| Compound | Space group | System | Theory | Remark | Result | experiment |
|---|---|---|---|---|---|---|
| GaPt$_3$Ba$_3$ | P-1, No. 2 | point defect Sr$_{\mathrm{Ba}}$ (next to 2 Ga and 6 Pt), 1 in 12 | r2SCAN | - | lattice constant a 4.476 Å; length of lattice vector b 6.363 Å; c 14.97 Å; mean distance between the dopant and its 8 nearest neighbours 3.318 Å; relative change in mean atomic volume -0.833 % | - |
| GaIn$_3$P$_4$ | R3m, No. 160 | - | LDA | - | calculated max. energy gap near E$_F$ 0.282 eV; calculated energy of the lowest unoccupied state relative to the highest occupied state 0.282 eV | In0.75Ga0.25P (P63mc): band gap = 1.6 eV (nanostructure, 10 K, photoluminescence assigned to band-to-band emission) |
| RbBS$_3$ | P2$_1$/c, No. 14 | (001) surface, 11.2 Å film | HISS | - | calculated direct gap E$_g$,dir 3.862 eV | - |
| Cd$_5$S$_3$Te$_2$ | Cm, No. 8 | neutral point defect Cd$_{\mathrm{Te}}$ (site 1 of 2), 30-atom cell, from the pure elements | HSE06 | - | defect formation enthalpy ΔH$_f$ 3.03 eV | - |
| Bi$_2$FeGd$_6$ | P-62m, No. 189 | point defect Sb$_{\mathrm{Bi}}$, 1 in 6 | MACE-MPA-0 (machine-learned potential) | - | energy of substitution -0.55 eV | - |
| MnCu2Zn6 | C2/m | - | r2SCAN | not the ground state | frequency of the lowest Γ-point optical mode (negative values denote imaginary frequencies) 109.2 1/cm | - |
| GaInRb$_2$As$_2$O | Cm, No. 8 | - | r2SCAN | - | Hill shear modulus 20.40 GPa; isotropic Young's modulus in the Voigt–Reuss–Hill (VRH) scheme 50.26 GPa; mixing enthalpy with respect to C2/m Rb$_2$In$_2$As$_2$O and C2/m Rb$_2$Ga$_2$As$_2$O 9.293 meV/atom; ν$_{VRH}$ 0.232; v$_L$ (polycrystal) 3.518 km/s; aggregate shear-wave velocity V$_S$ 2.079 km/s | - |
| osmium ditelluride (OsTe$_2$) | - | (010)-oriented slab, about 13 Å thick | PBEsol | - | lattice constant a 4.058 Å; length of lattice vector b 5.263 Å; avg. NN distance r$_{NN}$ 2.584 Å; vertical distance between the top and bottom atoms 11.44 Å | - |
| PbScBa$_2$O$_6$ | Fm-3m, No. 225 | neutral point defect Va$_{\mathrm{Ba}}$, 30-atom cell, from the pure elements | PET-MAD-S 1.6 (machine-learned potential) | - | defect formation enthalpy ΔH$_f$ 10.45 eV | - |
| C-type yttrium(III) oxide | - | point defect Pb$_{\mathrm{Y}}$ (site 1 of 2), 1 in 16 | SOGGA | - | total magnetization of the cell 0.998 μ_B; maximum site-projected spin moment 0.235 μ_B | - |
| PdBaSi$_3$ | I4mm, No. 107 | - | AM05 | doubtful: it includes the strain energy of another functional's geometry | enthalpy of formation -0.60 eV/atom | - |
| HfO2 | C2/m | (010) surface, 11.8 Å film | r2SCAN | - | surface energy γ 1.66 J/m² | - |